DFT results

Q: What does rVV10 give for monoclinic RbTaSCl4 (C2, #5)?
A: The modulus of rigidity (Hill average) is 8.13 GPa, the Young's modulus E in the Hill approximation is 20.79 GPa, the Voigt-Reuss-Hill Poisson ratio ν_VRH is 0.279, the polycrystalline longitudinal sound velocity is 2.638 km/s and the transverse wave speed c_T in a polycrystalline solid is 1.461 km/s.

Q: What does PET-OMat-S (machine-learned potential) give for trigonal NbTa2W3 (P-3m1, #164)?
A: The modulus of rigidity (Hill average) is 67.80 GPa, the Young's modulus E in the Hill approximation is 185.6 GPa, the elastic stiffness coefficient c11 is 321.8 GPa, the elastic stiffness coefficient c12 is 189.4 GPa, the elastic stiffness coefficient c13 is 192.4 GPa and the elastic stiffness coefficient c33 is 323.4 GPa.

Task: estimate the MACE-MPA-0 (machine-learned potential) result for cubic TiFe4Au (F-43m, #216).
Answer: modulus of rigidity (Hill average) 73.15 GPa, Young's modulus E in the Hill approximation 188.6 GPa, elastic stiffness coefficient c11 237.1 GPa, elastic stiffness coefficient c12 105.2 GPa, elastic stiffness coefficient c44 78.38 GPa and Voigt-Reuss-Hill Poisson ratio ν_VRH 0.289

Q: What does DFT-LDA give for rhombohedral KTlPb2Cl6 (R3, #146) (remark: doubtful: it relaxed to a cell whose proportions differ from the given one's by over 8%)?
A: The modulus of rigidity (Hill average) is 2.97 GPa, the Young's modulus E in the Hill approximation is 8.36 GPa, the elastic stiffness coefficient c11 is 43.19 GPa, the elastic stiffness coefficient c12 is 32.03 GPa, the elastic stiffness coefficient c13 is 15.34 GPa and the elastic stiffness coefficient c33 is 8.63 GPa.

Task: estimate the MACE-MPA-0 (machine-learned potential) result for tetragonal AgZnAsO4 (I-4, #82).
Answer: modulus of rigidity (Hill average) 20.14 GPa, Young's modulus E in the Hill approximation 53.35 GPa, elastic stiffness coefficient c11 77.54 GPa, elastic stiffness coefficient c12 46.55 GPa, elastic stiffness coefficient c13 38.67 GPa and elastic stiffness coefficient c33 60.04 GPa

Q: What does PET-OMAD-S (machine-learned potential) give for L12 TiAl3?
A: The modulus of rigidity (Hill average) is 58.81 GPa, the Young's modulus E in the Hill approximation is 147.0 GPa, the elastic stiffness coefficient c11 is 163.2 GPa, the elastic stiffness coefficient c12 is 65.02 GPa, the elastic stiffness coefficient c44 is 66.37 GPa and the Voigt-Reuss-Hill Poisson ratio ν_VRH is 0.249.
Experiment gives TiAl3 (tI8, I4/mmm) a shear modulus of 93 GPa (polycrystal, average of single-crystal constants). Experiment gives TiAl3 (I4/mmm) a Young's modulus of 215 GPa and a Poisson's ratio of 0.196 (ultrasonic pulse echo).

Q: What does MACE-MPA-0 (machine-learned potential) give for monoclinic ordered Sr2Cd0.5Hg0.5PAs (Pm, #6)?
A: The modulus of rigidity (Hill average) is 16.60 GPa, the Young's modulus E in the Hill approximation is 42.83 GPa, the Voigt-Reuss-Hill Poisson ratio ν_VRH is 0.290, the polycrystalline longitudinal sound velocity is 3.442 km/s, the transverse wave speed c_T in a polycrystalline solid is 1.873 km/s and the θ_D^el is 198.6 K.

Q: What does r2SCAN meta-GGA give for Ti3GeO8 (C222)?
A: The modulus of rigidity (Hill average) is 69.82 GPa, the Young's modulus E in the Hill approximation is 187.6 GPa, the ω_max(Γ) of the simulation cell is 826.3 cm^-1, the ΔE_mix vs. I41/amd TiO2 and I41/amd GeO2 is 8.627 meV per atom, the Voigt-Reuss-Hill Poisson ratio ν_VRH is 0.343 and the polycrystalline longitudinal sound velocity is 8.310 km/s.

Task: estimate the MACE-MPA-0 (machine-learned potential) result for orthorhombic LaZnGe (Imma, #74).
Answer: modulus of rigidity (Hill average) 34.03 GPa, Young's modulus E in the Hill approximation 86.23 GPa, Voigt-Reuss-Hill Poisson ratio ν_VRH 0.267, polycrystalline longitudinal sound velocity 4.077 km/s, transverse wave speed c_T in a polycrystalline solid 2.299 km/s and θ_D^el 264.7 K

Task: estimate the PET-MAD-S 1.6 (machine-learned potential) result for orthorhombic Sr2YScPt4Zn2 (C222, #21).
Answer: modulus of rigidity (Hill average) 27.32 GPa, Young's modulus E in the Hill approximation 73.43 GPa, ω_max(Γ) of the simulation cell 233.8 cm^-1, ΔE_mix vs. I-4m2 SrScPt2Zn and I-4m2 SrYPt2Zn 3.353 meV per atom, Voigt-Reuss-Hill Poisson ratio ν_VRH 0.344 and polycrystalline longitudinal sound velocity 3.532 km/s

Q: What does MACE-MPA-0 (machine-learned potential) give for tetragonal Zr4NiSi (I422, #97)?
A: The modulus of rigidity (Hill average) is 49.17 GPa, the Young's modulus E in the Hill approximation is 128.9 GPa, the elastic stiffness coefficient c11 is 171.4 GPa, the elastic stiffness coefficient c12 is 87.10 GPa, the elastic stiffness coefficient c13 is 86.91 GPa and the elastic stiffness coefficient c33 is 157.1 GPa.

Q: What does HSE06 hybrid DFT give for orthorhombic Ti2GaGe3 (Amm2, #38)?
A: The modulus of rigidity (Hill average) is 90.50 GPa, the Young's modulus E in the Hill approximation is 218.5 GPa, the Voigt-Reuss-Hill Poisson ratio ν_VRH is 0.207, the polycrystalline longitudinal sound velocity is 6.026 km/s, the transverse wave speed c_T in a polycrystalline solid is 3.662 km/s and the θ_D^el is 480.9 K.

Task: estimate the DFT (PBEsol) result for orthorhombic Cd2Be3S3Se2 (Imm2, #44).
Answer: modulus of rigidity (Hill average) 33.44 GPa, Young's modulus E in the Hill approximation 87.24 GPa, Voigt-Reuss-Hill Poisson ratio ν_VRH 0.304, polycrystalline longitudinal sound velocity 5.186 km/s and transverse wave speed c_T in a polycrystalline solid 2.750 km/s

Q: What does PET-OMAD-S (machine-learned potential) give for tetragonal MgAg2SnSe4 (I-42m, #121)?
A: The modulus of rigidity (Hill average) is 14.31 GPa, the Young's modulus E in the Hill approximation is 39.16 GPa, the elastic stiffness coefficient c11 is 59.40 GPa, the elastic stiffness coefficient c12 is 44.66 GPa, the elastic stiffness coefficient c13 is 43.79 GPa and the elastic stiffness coefficient c33 is 64.03 GPa.

Q: What does PET-OMAD-S (machine-learned potential) give for monoclinic ordered CuIn0.5Ga0.5O2 (C2/m, #12)?
A: The modulus of rigidity (Hill average) is 43.61 GPa, the Young's modulus E in the Hill approximation is 118.8 GPa, the Voigt-Reuss-Hill Poisson ratio ν_VRH is 0.362, the polycrystalline longitudinal sound velocity is 5.633 km/s, the transverse wave speed c_T in a polycrystalline solid is 2.619 km/s and the θ_D^el is 380.8 K.

Q: What does SevenNet-l3i5 (machine-learned potential) give for ZrTiAs2 (P63mc)?
A: The modulus of rigidity (Hill average) is 47.78 GPa, the Young's modulus E in the Hill approximation is 125.0 GPa, the elastic stiffness coefficient c11 is 148.8 GPa, the elastic stiffness coefficient c12 is 73.57 GPa, the elastic stiffness coefficient c13 is 96.55 GPa and the elastic stiffness coefficient c33 is 154.6 GPa.